Benchmark for DyCo2Si2 (I4/mmm)

Lattice constant a: calculated: GGA-PBEsol 3.828 Å | lab: 3.885 Å (diffraction)
Volume: calculated: PET-OMat-S (machine-learned potential) 14.63 Å³/atom; r²SCAN 14.36 Å³/atom; SevenNet-l3i5 (machine-learned potential) 14.68 Å³/atom; the RPA on the volume (on r2SCAN's orbitals) 14.54 Å³/atom; GGA-PBEsol 14.12 Å³/atom | lab: 15.10 Å³/atom (diffraction); 14.71 Å³/atom (diffraction)
Lattice constant c: calculated: GGA-PBEsol 9.639 Å | lab: 9.75 Å (diffraction)